First-principles data

## Mg2SnSiO6 in R3, Al substituting for Si, 1 in 4
PET-OMat-S (machine-learned potential) results
substitution energy: 0.65 eV

## tetragonal Ga2BaLi2 in I4/mmm
PBEsol results
lattice parameter a: 4.960 Å
lattice constant c: 9.532 Å
calculated density: 4.117 g/cm^3
average nearest-neighbor distance ⟨dNN⟩: 2.764 Å
minimum atomic pair distance r_min: 2.455 Å

## orthorhombic BiSeI (bismuth selenide iodide) in Pnma, neutral iodine-on-selenium antisite, 24-atom cell, chemical potentials of the pure elements
LDA results
remark: doubtful: it includes the strain energy of another functional's geometry
formation energy: -0.01 eV

## monoclinic CdSbSe3 in C2/m, 2D form, 1-layer slab
PBE0@PBE results
calculated energy band gap: 2.30 eV

## cubic Sc3ThAs4 in Pm-3m, lanthanum atom occupying a thorium lattice site, site fraction 1/4
PBEsol results
electronic density of states near the Fermi level (within about 0.4 eV): 0.265 states/eV per atom

## Co3Ni3Sn4TeS3 in Cm
PBEsol results
S–neighbour distance averaged over the 3 closest atoms: 2.161 Å
Te–neighbour distance averaged over the 3 closest atoms: 2.418 Å

## tetragonal NiCoFe2 in P4/mmm
PET-OMat-S (machine-learned potential) results
stiffness matrix element C44: 96.17 GPa
Poisson's ratio νH in the Hill approximation: 0.333

## Ga4NAs2Sb in Pmm2, Pb substituting for Ga (next to 2 N), 1 in 16
r2SCAN results
substitution energy: 0.10 eV

## hexagonal NbSiC2 in P6_3mc, tantalum atom occupying a niobium lattice site, site fraction 1/8
LDA results
substitution energy: -0.12 eV

## beta-bismuth tetratitanate, phosphorus atom occupying an oxygen lattice site (site 2 of 6), 9.09% P substitution
PBEsol results
lattice parameter a: 16.07 Å
b lattice parameter: 3.702 Å
lattice constant c: 11.56 Å
average distance from the dopant site to its 2 nearest neighbors: 2.640 Å
relative variation of the volume per atom: 11.99 %

## rhombohedral SnZnMgSiO6 in R3
HSE06@PBE results
calculated energy band gap: 4.40 eV

## orthorhombic InScYN3(010) slab in Imm2, 7.1 Å thin film
HSE06 results
calculated minimum vertical band gap: 2.540 eV

## orthorhombic Mg2SnO4 (magnesium orthostannate) in Pbam, (010) surface plane, 4.9 Å thin film
PBEsol results
calculated energy band gap: 2.94 eV

## orthorhombic ThGe2 (thorium digermanide) in Cmcm, (001) surface plane, 4.0 Å thin film
r2SCAN results
specific surface energy: 1.00 J/m2

## cubic SnPdTh(110) slab in F-43m, 11.9 Å thin film
HSE06 results
work function φ: 3.64 eV

## orthorhombic Ge3Si11 in Imm2
PBEsol results
lattice parameter a: 3.876 Å
b lattice parameter: 3.876 Å
lattice constant c: 38.31 Å

## trigonal Al2Ta3Ti3C4 in P-3m1, molybdenum atom occupying a tantalum lattice site (6-fold site), site fraction 1/12
PBE results
electronic density of states near the Fermi level (within about 0.4 eV): 0.300 states/eV per atom

## tetragonal BiZnCaF in P4/nmm
r2SCAN results
lattice parameter a: 4.225 Å
lattice constant c: 9.331 Å

## bcc elemental thallium(111) slab, 9.2 Å thin film
PET-OMAD-S (machine-learned potential) results
specific surface energy: 0.40 J/m2
experiment: Tl (phase not stated): mean surface energy 0.56 J/m² (553 K)

## monoclinic TiZrSi2(010) slab in P2_1/m, 5.5 Å thin film
PBEsol results
specific surface energy: 2.06 J/m2

## trigonal Nb2CN in P3m1
PBEsol results
average volume per atom: 13.3 Å3/atom

## triclinic Mg2Ag3LiC4O12 in P1
SevenNet-l3i5 (machine-learned potential) results
Hill shear modulus: 17.11 GPa
E_VRH: 47.04 GPa
maximum zone-centre phonon frequency ω_max of the modelled cell: 1447 1/cm
Poisson's ratio νH in the Hill approximation: 0.374
longitudinal wave speed cL in a polycrystal: 4.564 km s⁻¹
transverse sound velocity vt of the polycrystalline aggregate: 2.045 km s⁻¹

## hexagonal NbSe2 (niobium(IV) selenide) in P6_3/mmc, 2D form, 1-layer slab
PBE+D3(BJ) results
average nearest-neighbor distance ⟨dNN⟩: 2.599 Å
vertical height h between the lowest and highest atoms: 3.369 Å
lattice parameter a: 3.428 Å

## tetragonal GaAlAg2Te4 in I-4
PBE0 results
calculated energy band gap: 2.15 eV

## rhombohedral TaAsBr in R3m, 2D form, 2L
PBE+D3(BJ) results
electronic density of states near the Fermi level (within about 0.2 eV): 1.001 states/eV per atom

## BN in P-6m2
HSEsol results
calculated minimum vertical band gap: 5.792 eV
experiment: BN (hexagonal (layered), P63/mmc): smallest direct gap 6.42 eV (film, 300 K, photocurrent excitation spectroscopy)

## rhombohedral AlInCaO4(11-20) slab in R3m, 8.5 Å thin film
PBE results
E_vac − E_VBM: 4.87 eV

## monoclinic caustic soda(010) slab in P2_1/m, 15.2 Å thin film
PBEsol results
E_vac − E_VBM: 3.72 eV

## hexagonal AlRh3 in P6_3/mmc
r2SCAN results
electronic density of states near the Fermi level (within about 0.4 eV): 0.835 states/eV per atom

## orthorhombic AlGa2AsSb2(100) slab in Imm2, 8.6 Å thin film
HSE06@PBE results
E_vac − E_VBM: 4.99 eV

## monoclinic Mo2S3Se in Cm, 2D form, 2L
HSE06@PBE results
remark: doubtful
E_vac − E_CBM: 4.32 eV

## BaPtSi3 in I4mm
PBE results
electronic density of states near the Fermi level (within about 0.4 eV): 0.323 states/eV per atom